Rh2Ir3Pt3 in C222 by r2SCAN → density of states within about 0.2 eV of the Fermi energy 1.207 states/eV per atom
ordered CdGeP0.5As0.5Bi in P1, P1 atomic arrangement with 50% mixed pairs by SevenNet-l3i5 (machine-learned potential) → bulk elastic modulus 37 GPa
PS2 in P-3m1, at the lattice parameters of AsS2 by r2SCAN+D3(BJ) → density of states within about 0.2 eV of the Fermi energy 0.450 states/eV per atom, ⟨v_F⟩ 5.464 10⁵ m/s
rock-salt GaTe in Fm-3m, -0.75% uniaxial strain along [001] by LDA → average volume per atom 23.7 A^3/atom; vs lab value: unstrained GaTe (C2/m): volume 29.94 Å³/atom (diffraction)